Formula	Space group	Case	Functional	Average volume per atom [Å3/atom]	measured
Sr-La-Cu-Ga compound SrLaCuGa	F-43m, cubic	-	PET-MAD-S 1.6 (machine-learned potential)	26.2	-
Nb-Mo compound Nb3Mo5	P4mm, tetragonal	-	r2SCAN	16.4	-
Cd2GaPN4	Pmn21	-	PBEsol	12.2	-
RuIr2Ag	P3m1	-	HSE06	14.6	-
Mg3BN3 (magnesium boron nitride)	P63/mmc, hexagonal	-	MS1	12.4	volume 12.46 Å³/atom (diffraction)
V-Pd-Cu compound VPd2Cu	P4/mmm, tetragonal	-	rev-vdW-DF2	13.7	-
CdI2-type silicon disulfide	P-3m1, trigonal	-	rev-vdW-DF2	18.3	SiS2 (I-42d): volume 21.34 Å³/atom (diffraction)
AuNaHPS4	P1, triclinic	-	HSE06	25.1	-
lead mercury tin sulfide (Pb2HgSn2S5)	R-3m, rhombohedral	-	PET-OMat-S (machine-learned potential)	25.0	-
CH4	I-43m	at 1.5 GPa	PBEsol+D3(BJ)	7.3	-
GaAl2N3	I4/mmm	+1.6% biaxial strain in the (001) plane	r2SCAN	8.8	-
CuAuSn	I4/mmm	-	MACE-MPA-0 (machine-learned potential)	18.9	-
lautite (CuAsS)	Pnma, orthorhombic	-	r2SCAN	19.3	volume 19.37 Å³/atom (diffraction)
4H-silicon carbide	P63mc, hexagonal	under biaxial strain of +1% in the (10-10) plane	PBEsol	10.6	unstrained SiC (24-layer polytype, R3m): volume 10.37 Å³/atom (diffraction)
MgPbF6	Fm-3m	-	HSE06	16.5	MgPbF6 (R-3): volume 13.88 Å³/atom (diffraction)
Ca-Li-Ga compound Ca2Li3Ga	Cm, monoclinic	-	r2SCAN	24.9	-